According to r2SCAN+rVV10, Mg4SbTe2I [I-42m, No. 121] has an average volume per atom of 34.4 Å3/atom. At the r2SCAN+rVV10 level, SnPbCa2Te4 [R-3m, No. 166] shows a magnetic moment per atom of 0.00 μ_B/atom. At the r2SCAN level, a (10-10)-oriented Sn2Sc surface [P6222, No. 180] shows a surface energy per unit area of 0.77 J/m². At the derived from HSE06, and from the study of a defect (r2SCAN, against HSE06's band edges, with one trapped carrier's self-interaction removed) level, a K atom occupying a Ba lattice site in W2Ba3O9 [R-3c, No. 167] shows a depth of the dopant acceptor level from the nearest band edge of 1.23 eV. According to r2SCAN, the (001) surface of Sr2La4Ni7Ru5 [C2/m] (no spin) has a WF of 2.22 eV. At the HSE06 level, Zn4Sb2O9 [P-3c1, No. 165] (carriers: electrons) shows a smallest vertical energy difference, up to 5 eV, between the electron band and the next band near the conduction band edge in HSE06 of 1.29 eV. At the PBEsol level, Na3GaWN4 [Pnna] shows a crystallographic density Dx of 4.64 g cm⁻³ and an energy above the convex hull of competing phases of 162 meV per atom. According to r2SCAN+rVV10, KSc3Te4 [R-3m] has a crystallographic density Dx of 4.95 g cm⁻³, an atomisation energy per atom of 4.37 eV per atom and a N(EF) of 0.363 per eV per atom. According to PBEsol, a (151)-oriented Al3Ti2Sc surface [Cmmm, No. 65] has a surface energy per unit area of 1.74 J/m². At the r2SCAN level, the (001) surface of BaSrScGaSnO3 [P4/nmm] shows a surface energy per unit area of 0.62 J/m². At the r2SCAN+rVV10 level, In3AuP2Te2 [P-4m2, No. 115] shows a crystallographic density Dx of 6.15 g cm⁻³, an energy above the convex hull of competing phases of 66 meV per atom, an atomisation energy per atom of 3.25 eV per atom and a N(EF) of 0.00 per eV per atom. At the learned potential, on a structure that it relaxed and DFT didn't level, a (110)-oriented PdSe surface [P42/mmc, No. 131] (slab: large) shows a MLIP adsorption energy of H (MLIP-relaxed structure, no DFT relaxation) of 0.23 eV, a CO adsorption energy E_ads by machine-learned force field (MLFF-optimised geometry, not re-optimised with DFT) of -0.76 eV and an adsorption energy difference (H minus CO) from a machine-learning interatomic potential at its own optimized geometry without DFT reoptimization of 0.99 eV. At the Boltzmann equation in r2SCAN level, Sc8TlSe3S9 [P-3m1, No. 164] (temperature: 300) shows a mean fractional phonon linewidth at T = 300 K from r²SCAN Boltzmann transport calculations of 1.73 % and a r2SCAN BTE coherent share of κ_lat at 300 K of 10.44 %. According to r2SCAN+U, CrMn2SbO6 [P-1, No. 2] has a bulk modulus of 163 GPa. At the rev-vdW-DF2 level, TcBiO5 [P-1, No. 2] shows an average volume per atom of 16.4 Å3/atom. According to HSE06, LiAlSiTe4 [I-4] has a computed smallest direct band-gap energy Eg,dir of 2.63 eV and a computed energy gap including spin-orbit interaction of 1.71 eV. At the r2SCAN level, Ag3Nb4O12 [P-1] shows a formation energy per atom of -2.15 eV per atom. At the r2SCAN level, Zn7Mg4O11 [Cc, No. 9] shows an average volume per atom of 11.8 Å3/atom. According to r2SCAN+rVV10, VAg2CsSeS3 [P1, No. 1] has a bulk modulus of 22 GPa. At the r2SCAN level, GaZn2AgTe4 [I-42m, No. 121] shows a formation energy per atom of -0.45 eV per atom. At the learned potential, on a structure that it relaxed and DFT didn't level, the (0001) surface of IrGa2Al [P63/mmc] shows a CO adsorption energy E_ads by machine-learned force field (MLFF-optimised geometry, not re-optimised with DFT) of -0.15 eV. At the r2SCAN+rVV10 level, K5InC3N6 [P1, No. 1] shows a crystallographic density Dx of 2.66 g cm⁻³, an energy above the convex hull of competing phases of 48 meV per atom and an atomisation energy per atom of 4.45 eV per atom. At the r2SCAN+U level, V2Ni3O8 [R-3m, No. 166] shows a crystallographic density Dx of 4.86 g cm⁻³ and an energy above the convex hull of competing phases of 19 meV per atom. In the lab, V2Ni3O8 (Cmce) shows a density of 4.86 g/cm³ (powder, X-ray density, X-ray and neutron diffraction). According to r2SCAN+U, FeAsO4 [P-1, No. 2] has a site magnetic moment (max.) of 3.89 Bohr magnetons, a μ_0M_s of 0.00 T and a FM stabilisation energy against the most favourable competing order of -26 meV per magnetic atom. When FeAsO4 (P21/c) is measured, the ordered moment is 4.01 μB (for Fe, 4.2 K, time-of-flight neutron powder diffraction). According to r2SCAN+rVV10, Bi3RuLa6Se2 [C2/m, No. 12] has a crystallographic density Dx of 7.45 g cm⁻³, an energy above the convex hull of competing phases of 73 meV per atom, an atomisation energy per atom of 5.14 eV per atom and a N(EF) of 0.45 per eV per atom. According to r2SCAN, Sr3SnO5 [Imma] has a magnetic moment per atom of 0.00 μ_B/atom. According to r2SCAN, Al4Rh3Fe [P4/mmm, No. 123] has a crystallographic density Dx of 7.58 g cm⁻³, an energy above the convex hull of competing phases of 13 meV per atom, an atomisation energy per atom of 5.34 eV per atom and a N(EF) of 0.15 per eV per atom. According to r2SCAN, a (10-10)-oriented IrW2N surface [P-6m2, No. 187] has a surface energy per unit area of 3.06 J/m². At the r2SCAN+rVV10 level, InBiBa2S5 [Cmc21, No. 36] shows a crystallographic density Dx of 5.15 g cm⁻³, an energy above the convex hull of competing phases of -21 meV per atom and an atomisation energy per atom of 4.30 eV per atom. Experiment gives InBiBa2S5 (Cmc21) a density of 5.118 g/cm³ (single crystal, 293 K, X-ray density, single-crystal X-ray diffraction). At the r2SCAN level, a (0001)-oriented Bi18In5Zr30O surface [P-31m, No. 162] shows a surface energy per unit area of 0.77 J/m². According to r2SCAN, LaNb3O6 [P63/mcm] has a mean surface energy of the equilibrium morphology of 1.74 J/m², a largest {hkl} Wulff area fraction of 28 %, a degree of flatness of the equilibrium particle shape of 1.07, an elongation of the equilibrium crystal shape of 1, a particle sphericity from the Wulff construction of 0.96 and an energy of formation of a 5 nm nanocrystal of -2.802 eV per atom. At the r2SCAN+rVV10 level, the (10-14) surface of (XeF2)(TeF6) [R-3] (remark: perhaps lowered by a distortion) shows a surface energy per unit area of 0.03 J/m².